Simulation summary

## Ta2NbAl9 (C2/m)
LDA results
V/N: 15 Å³/atom

## hexagonal Y2O2S (P-3m1)
PBEsol results
V/N: 16 Å³/atom

## MgZnSn2O6 (R3)
rigid-ion Morse (force field) results
V/N: 11 Å³/atom

## bcc indium
PBE results
V/N: 28 Å³/atom
experiment: In (I4/mmm): volume = 26.14 Å³/atom (diffraction)

## SnO2 (P6422)
rigid-ion Morse (force field) results
V/N: 24 Å³/atom
experiment: SnO2 (P42/mnm): volume = 11.91 Å³/atom (diffraction)

## alpha-diplatinum silicide
PBE results
V/N: 16 Å³/atom
experiment: volume = 15.49 Å³/atom (diffraction)

## LuOs2Si2 (I4/mmm)
PET-OMAD-S (machine-learned potential) results
V/N: 16 Å³/atom

## zinc blende cadmium sulfide
PBEsol results
V/N: 25 Å³/atom
experiment: volume = 24.81 Å³/atom (diffraction)

## epsilon-FeSi (P213)
PBE results
V/N: 11 Å³/atom

## epsilon-Au3In
PBEsol results
V/N: 18 Å³/atom
experiment: volume = 17.98 Å³/atom (diffraction)

## Ge2SiN4 (P21/m)
PBEsol results
V/N: 12 Å³/atom

## GaAl5PSb2As3 (Pm)
PET-OMat-S (machine-learned potential) results
V/N: 25 Å³/atom

## BiNbO4 (I41/amd)
LAK results
V/N: 16 Å³/atom
experiment: BiNbO4 (P-1): volume = 13.55 Å³/atom (diffraction)

## NaLaO2 (sodium lanthanum oxide) (I41/amd)
PBE results
V/N: 17 Å³/atom

## ordered Hf0.5Zr0.5Se2 (C2/m)
PET-OMat-S+D3(BJ) (machine-learned potential) results
V/N: 24 Å³/atom

## RuNi (P4/mmm)
PBEsol results
V/N: 12 Å³/atom

## BaCr2As2 (I4/mmm)
PBEsol results
remark: not the ground state
V/N: 20 Å³/atom

## Cs2SnBr2I4 (Imm2)
PBEsol results
V/N: 41 Å³/atom

## Si4GeC3 (P-43m)
MACE-MPA-0 (machine-learned potential) results
V/N: 13 Å³/atom

## Ti3VO8 (Cm)
PET-OMat-S (machine-learned potential) results
V/N: 12 Å³/atom

## cubic CsO4Cl
PBEsol results
V/N: 20 Å³/atom
experiment: volume = 21.01 Å³/atom (diffraction)

## Zn4SSeTe2 (Pmm2)
PBE results
V/N: 26 Å³/atom

## Ti4NbN5 (Immm)
PET-OMAD-S (machine-learned potential) results
V/N: 10 Å³/atom

## 1T-tantalum disulfide (P-3m1)
rVV10 results
V/N: 20 Å³/atom
experiment: TaS2 (Fmm2): volume = 35.06 Å³/atom (diffraction)

## hexagonal diamond Si (P63/mmc)
PET-OMat-S (machine-learned potential) results
V/N: 20 Å³/atom
experiment: Si (Fd-3m): volume = 20.02 Å³/atom (298 K, diffraction)

## rock salt zinc oxide (Fm-3m)
LDA results
V/N: 9 Å³/atom
experiment: ZnO (P63mc): volume = 11.90 Å³/atom (293 K, diffraction)

## Cd3S2Te (I-4m2)
MACE-MPA-0 (machine-learned potential) results
V/N: 29 Å³/atom

## ordered Mo0.5W0.5O3 (Amm2)
PBE+U results
V/N: 14 Å³/atom

## W2MoGe2Si4 (Fmm2)
PET-OMAD-S (machine-learned potential) results
V/N: 14 Å³/atom

## hexagonal WO3 (P6/mmm)
PET-MAD-S 1.6 (machine-learned potential) results
V/N: 15 Å³/atom
experiment: volume = 14.99 Å³/atom (diffraction)

## Y2AsPO8 (I-4m2)
LDA results
V/N: 12 Å³/atom

## NbMo2 (P-3m1)
AM05 results
V/N: 16 Å³/atom